compound  space group  case  method  remark  result  expt.
SrLaNiCuGe₂N₂  Pmm2, #25  (111)-oriented surface  RPBE  -  nitrogen adsorption energy calculated with the RPBE functional 0.63 eV  -
LiBa₂₄Sb₆I₂₉  P1, #1  -  HSEsol  -  mean atomic volume 49 Å³ per atom  -
cesium silver iodide CsAg₃I₄  C2/m, #12  -  r2SCAN+rVV10  -  theoretical density 5.47 g/cc; cohesive energy of the solid 2.66 eV per atom  -
strontium bismuth selenide SrBi₂Se₄  Pnma, #62  -  HSE06 with spin-orbit coupling  -  minimum direct gap minus fundamental gap from HSE06 with spin-orbit coupling 0.00 eV; decrease in the HSE06 bandgap on including SOC 0.92 eV  -
Ba₅Zn₂(BO₃)₄F₂  C2/c, #15  -  DFT (r2SCAN)  -  shear modulus of elasticity 27 GPa; E 71 GPa  -
barium indium iodide BaInI₃  P6₃/m, #176  -  DFT (r2SCAN)  -  calculated E_gap 1.1 eV  -
GeI₂  P6₃/m, #176  -  r2SCAN+rVV10  -  B_0 6 GPa  -
zinc tin arsenide ZnSnAs₂  P4̄m2, #115  -  r2SCAN+rVV10  -  theoretical density 5.56 g/cc; energy above the lowest-energy combination of other phases -95 meV per atom; cohesive energy of the solid 3.06 eV per atom  ZnSnAs2 (chalcopyrite, I-42d): density 5.53 g/cm³ (pycnometric)
potassium lanthanum hafnium oxide KLaHf₂O₆  P2₁/m, #11  -  hybrid DFT (HSE06)  -  net spin moment 0.0 μ_B/atom  -
GdAg11AlAs3Se16  Pm  -  r2SCAN+rVV10  the magnetic order is undecided  net spin moment 0.2 μ_B/atom  -
Ag3SF  R3c  -  DFT (r2SCAN)  -  formation energy from the elements -0.5 eV per atom  -
potassium tungsten oxide K₆W₂O₉  Fm3̄m, #225  -  DFT (r2SCAN)  -  shear modulus of elasticity 11 GPa; E 28 GPa  -
BeSe  P63mc  -  r2SCAN+rVV10  -  mean atomic volume 17 Å³ per atom  -
cadmium aluminum tantalum oxide Cd₂AlTaO₆  P2₁/c, #14  -  an optimally tuned hybrid (PBE-based)  -  tuned short-range exact-exchange mixing parameter 24.7 %; spread Ω of the Wannier function used in the optimal tuning 1.07 Å²  -
Mn₂Fe₆GeAs₇  Pm, #6  -  DFT (r2SCAN)  -  mean atomic volume 15 Å³ per atom  -
LiSr4AgAs2Te2  Pmmn  neutral Te vacancy  r2SCAN+rVV10  -  vacancy-induced change in total magnetic moment 0.00 Bohr magnetons  -
potassium palladium niobium oxide KPdNb₃O₉  Pnc2, #30  substitutional N impurity at the O site  the study of a defect in HSE06 (with r2SCAN's lattice and size correction)  -  donor ionisation energy E_C − E_D calculated with HSE06 2.01 eV; HSE06 defect acceptor level above the VBM 0.83 eV; distance of the deepest charge transition level from the closer band edge, calculated with HSE06 0.83 eV  -
Mg2TiO4  P4122  ion: O, by: vacancy, directions: 1  r2SCAN+U (on a learned potential's structures, which DFT didn't relax again where its forces were small, with any size correction from that potential's own relaxations)  here with no correction for the supercell's size  migration energy for vacancy-mediated O diffusion along the most favorable pathway 0.76 eV  -
lithium aluminum sulfide LiAlS₂  I4̄2d, #122  -  DD-RSH-CAM  -  calculated E_gap 5.6 eV  -
Cs6BSb3  P21/m  -  r2SCAN+rVV10  -  theoretical density 4.84 g/cc; energy above the lowest-energy combination of other phases 146 meV per atom; cohesive energy of the solid 2.34 eV per atom  -
tin niobium oxide SnNb₂O₆  R3, #146  -  DFT (r2SCAN)  -  mean atomic volume 17 Å³ per atom  SnNb2O6 (C2/c): volume 12.87 Å³/atom (diffraction)
Ti₄SeS  P4mm, #99  -  r2SCAN+rVV10  -  formation energy from the elements -1.0 eV per atom  -
Sr₇Ag₇CuCd(AsO₄)₈  Cm, #8  -  hybrid DFT (HSE06)  -  calculated E_gap 2.2 eV  -
GaAl₃Ge₂SbAs₃  R3m, #160  -  DFT (r2SCAN)  -  theoretical density 4.41 g/cc; energy above the lowest-energy combination of other phases 89 meV per atom; cohesive energy of the solid 3.59 eV per atom  -